Volume: calculated and measured

### K2Na2P4O12·2H2O (P-1)
| source | value | notes |
|---|---|---|
| r2SCAN | 12.83 Å³/atom | calculated |
| expt. | 12.99 Å³/atom | diffraction |

### C4H2OS4 (P21/c)
| source | value | notes |
|---|---|---|
| r²SCAN+rVV10 | 14.46 Å³/atom | calculated |
| expt. | 15.27 Å³/atom | 293 K, diffraction |

### Cs2NaInF6 (Fm-3m)
| source | value | notes |
|---|---|---|
| r2SCAN | 17.54 Å³/atom | calculated |
| PBE | 18.64 Å³/atom | calculated |
| HSE06 | 18.08 Å³/atom | calculated |
| expt. | 17.65 Å³/atom | diffraction |

### NaClO4·H2O (C2/c)
| source | value | notes |
|---|---|---|
| r2SCAN | 12.07 Å³/atom | calculated |
| r²SCAN+rVV10 | 11.87 Å³/atom | calculated |
| expt. | 12.36 Å³/atom | diffraction |

### C6H4BO2Cl (C2/c)
| source | value | notes |
|---|---|---|
| r²SCAN+rVV10 | 10.94 Å³/atom | calculated |
| expt. | 11.58 Å³/atom | 120 K, diffraction |

### C16H16Cl4N2O6U (P-1)
| source | value | notes |
|---|---|---|
| r²SCAN+rVV10 | 11.73 Å³/atom | calculated |
| expt. | 12.55 Å³/atom | 298 K, diffraction |

### Rb2NaAl3F12 (P21/m)
| source | value | notes |
|---|---|---|
| r2SCAN | 13.49 Å³/atom | calculated |
| expt. | 13.57 Å³/atom | diffraction |

### Cs2TiF6 (P-3m1)
| source | value | notes |
|---|---|---|
| LDA | 16.72 Å³/atom | calculated |
| PBEsol | 18.12 Å³/atom | calculated |
| HSE06 | 19.35 Å³/atom | calculated |
| expt. | 18.59 Å³/atom | 295 K, diffraction |